DFT results

HgIn₄SeTe₂ (space group P2/m) was studied in PET-MAD-S 1.6 (machine-learned potential), where its formation energy from the elements equals -0.3 eV per atom.
Al₂PBi (space group R-3m) was studied in rMS-RPBEl (remark: doubtful: it includes the strain energy of another functional's geometry), where its formation energy from the elements equals -0.1 eV per atom.
Sn₂Zr₂S₅Se₂Te (space group P3m1) (4/4 superlattice) was studied in r2SCAN+D3(BJ), where its formation energy from the elements equals -1.1 eV per atom.
Within r2SCAN, Zn₂Rh₂Ir₂TiTa (space group P-4m2) (2/2 superlattice) is found to have a formation energy from the elements of -0.7 eV per atom.
Within LDA, CoHf₂Sb (space group P2₁/m) (remark: doubtful: it includes the strain energy of another functional's geometry) is found to have a formation energy from the elements of -0.5 eV per atom.
Within PBEsol, CoCr₂ (space group Fd-3m) is found to have a formation energy from the elements of 0.3 eV per atom.
TiVB2 (space group P21/m) (4 + 4 superlattice) was studied in PET-MAD-S 1.6 (machine-learned potential), where its formation energy from the elements equals -0.9 eV per atom.
Within PBEsol, Mo2BC2 (space group Imm2) is found to have a formation energy from the elements of 0.2 eV per atom.
Ni₂Pd₂Fe₆CoMn (space group Pm) (1/1 superlattice) was studied in PBEsol (remark: doubtful), where its formation energy from the elements equals 0.0 eV per atom.
YSiGe (space group P6/mmm) (2 + 2 superlattice) was studied in r2SCAN+D3(BJ)+SOC, where its formation energy from the elements equals -0.6 eV per atom.
Within r2SCAN, Ga₂ZnIr₄Fe (space group P4/mmm) is found to have a formation energy from the elements of -0.4 eV per atom.
Within r2SCAN, Pt₂TiZrSi₄ (space group C2/m) (2/2 superlattice) is found to have a formation energy from the elements of -0.8 eV per atom.
Within vdW-DF-cx, CoIr₃ (space group I4/mmm) (remark: doubtful: it includes the strain energy of another functional's geometry) is found to have a formation energy from the elements of 0.0 eV per atom.
Within PET-OMat-S (machine-learned potential), chalcopyrite ZnSiAs2 (space group I-42d) is found to have a formation energy from the elements of -0.2 eV per atom. In experiments on it, the formation enthalpy is -92.9 kJ/mol, or -0.241 eV/atom.
PdAu4 (space group Immm) was studied in PET-OMAD-S (machine-learned potential), where its formation energy from the elements equals -0.1 eV per atom.
RhCoBaAs₂ (space group I-4m2) was studied in r2SCAN, where its formation energy from the elements equals -0.8 eV per atom.
Within HSE06, Zn₄FeHf (space group F-43m) is found to have a formation energy from the elements of 0.2 eV per atom.
A15 V3Si (space group Pm-3n) was studied in PBEsol, where its formation energy from the elements equals -0.5 eV per atom. Measurements on it find a formation enthalpy of -163.3 kJ/mol, or -0.4231 eV/atom (powder, 298.15 K, fluorine bomb combustion calorimetry).
Within r2SCAN, InZrHfMg (space group Pmmm) (2/2 superlattice) is found to have a formation energy from the elements of -0.2 eV per atom.
Cu₂Cs₃I (space group P4/mmm) was studied in WC (remark: doubtful: it includes the strain energy of another functional's geometry), where its formation energy from the elements equals -0.2 eV per atom.
CsSbTe₂ (space group R3m) was studied in r2SCAN, where its formation energy from the elements equals -0.6 eV per atom.
NaCuBrI (space group P3m1) was studied in HSE06, where its formation energy from the elements equals -1.0 eV per atom.
Within MACE-MPA-0+D3(BJ) (machine-learned potential), USb₂O₆ (space group C2/m) is found to have a formation energy from the elements of -2.3 eV per atom.
Within PET-OMat-S (machine-learned potential), Ir₆NbTa (space group P-3m1) (2/2 superlattice) is found to have a formation energy from the elements of -0.6 eV per atom.
Within MACE-MPA-0 (machine-learned potential), Zn₄SeTe₃ (space group R3m) is found to have a formation energy from the elements of -0.5 eV per atom.
V3Mo3Sn2 (space group R-3) (2 + 2 superlattice) was studied in HSE06 (remark: doubtful: it includes the strain energy of another functional's geometry), where its formation energy from the elements equals -0.1 eV per atom.
Cs2RuI6 (space group Fm-3m) was studied in SevenNet-l3i5 (machine-learned potential), where its formation energy from the elements equals -0.9 eV per atom.
TaNbMn2Ni4 (space group P4/mmm) (1 + 1 superlattice) was studied in MS-B86bl, where its formation energy from the elements equals -0.2 eV per atom.
Cu₂NiCoLa₂Si₄ (space group P2₁/m) (2/2 superlattice) was studied in PBEsol, where its formation energy from the elements equals -0.7 eV per atom.
Within r2SCAN, Cu₂RbKC₄ (space group P4/mmm) (1/1 superlattice) is found to have a formation energy from the elements of 0.2 eV per atom.
Within r2SCAN, LaZnAlGaGe (space group P4mm) (1 + 1 superlattice) is found to have a formation energy from the elements of -0.5 eV per atom.
Within r2SCAN, Rh2BiSbS2 (space group P21) (4 + 4 superlattice) is found to have a formation energy from the elements of -0.6 eV per atom.